DFT results

We ran DFT (PBE) on monoclinic K$_{2}$SiO$_{3}$ (C2/c) and found that its theoretical smallest direct gap is 2.763 eV.
When hexagonal In$_{2}$GaAlO$_{6}$ (P$\bar{6}$m2) ((0001)-plane biaxial strain: +1%) is calculated with GW (G0W0@PBE), the theoretical smallest direct gap is 3.239 eV.
When w-AlN is calculated with HSE06@PBE, the theoretical smallest direct gap is 5.547 eV. Experimentally, it has a band gap of 6.0 eV (wurtzite, 300 K).
When Ba3ZrTi2O9 (P4mm) (at 15 GPa) is calculated with PBE0, the theoretical smallest direct gap is 4.161 eV.
When defect chalcopyrite HgAl$_{2}$Te$_{4}$ (constrained to the HgGa$_{2}$Te$_{4}$ lattice) is calculated with DFT (PBEsol), the theoretical smallest direct gap is 1.156 eV.
We ran SCAN on hexagonal GaN ((11$\bar{2}$0)-plane biaxial strain: -1.5%) and found that its theoretical smallest direct gap is 2.323 eV. When unstrained GaN (wurtzite, P63mc) is measured, the band gap is 3.39 eV (298 K).
When a 2D form of Sb$_{2}$Te$_{3}$ is calculated with HSE06@PBE, the theoretical smallest direct gap is 1.154 eV.
When CsCl-type CsBr (+2.4% equibiaxial strain in (110), other strain components zero) is calculated with GW (G0W0@PBE), the theoretical smallest direct gap is 6.733 eV. Measurements on unstrained CsBr (CsCl type, Pm-3m) find a band gap of 7.3 eV (mostly low-temperature values).
We ran hybrid DFT (HSE06) on HgSO4 (Pmn21) and found that its theoretical smallest direct gap is 3.787 eV.
When monoclinic In$_{4}$Al$_{2}$P$_{3}$As$_{3}$ (Cm) is calculated with HSE06+D4, the theoretical smallest direct gap is 1.565 eV.
We ran HSE03 on trigonal MgSc$_{2}$HfO$_{6}$ (P$\bar{3}$m1) and found that its theoretical smallest direct gap is 4.812 eV.
We ran GW (G0W0@PBE) on villiaumite (NaF) (+2% axial strain along [110] at fixed cross-section) and found that its theoretical smallest direct gap is 10.21 eV. Measurements on unstrained NaF (Fm-3m) find a band gap of 12.0 eV (298 K, approximate value).
When trigonal MgZn$_{2}$O$_{3}$ (P3m1) is calculated with HSE06@PBE, the theoretical smallest direct gap is 2.965 eV. In the lab, MgZn2O3 (alloy, P63mc) shows a band gap of 3.99 eV (film, optical transmission).
We ran revPBE+D3(BJ) on monoclinic ZnCdSSe (Pm) (-1% strain applied along the [010] axis) and found that its theoretical smallest direct gap is 0.983 eV. In the lab, Cd0.5Zn0.5S0.5Se0.5 (wurtzite, P63mc) shows a band gap of 2.43 eV (film, 300 K, optical transmission).
When trigonal GaAlN$_{2}$ (P3m1) is calculated with DFT (PBEsol), the theoretical smallest direct gap is 2.729 eV.
We ran HSEsol on YSc2N3 (Immm) (+1% uniaxial strain along [100]) and found that its theoretical smallest direct gap is 1.450 eV.
When tetragonal Na$_{4}$LiBr$_{5}$ (I4/mmm) (+1% axial strain along [001] at fixed cross-section) is calculated with DFT (PBE), the theoretical smallest direct gap is 4.046 eV.
We ran HSEsol on orthorhombic Li$_{3}$PO$_{4}$ (Pmn2$_{1}$) (constrained to the Li$_{3}$VO$_{4}$ lattice) and found that its theoretical smallest direct gap is 7.180 eV. As measured, unstrained Li3PO4 (Pnma) has an optical gap of 8.16 eV (single crystal, 293 K, optical absorption edge at K = 100 cm-1).
When Hf2TiS6 (C2/m) (-1% biaxial strain in the (001) plane) is calculated with PBE+D3(BJ), the theoretical smallest direct gap is 0.459 eV.
We ran DFT (PBEsol) on trigonal YScAlN$_{3}$ (P3m1) and found that its theoretical smallest direct gap is 1.408 eV.
We ran HSE06@PBE on a 2D form of AlS (constrained to the GaS lattice) and found that its theoretical smallest direct gap is 3.554 eV.
We ran HSE03 on a 2D form of MoO$_{3}$ (+1% in-plane uniaxial strain perpendicular to the shortest lattice vector, other dimensions fixed) and found that its theoretical smallest direct gap is 4.055 eV.
When rhombohedral NaPF$_{6}$ (R$\bar{3}$) is calculated with PBE0@PBE, the theoretical smallest direct gap is 10.70 eV.
When orthorhombic InAlAsBi (Pmm2) is calculated with r²SCAN0, the theoretical smallest direct gap is 0.395 eV.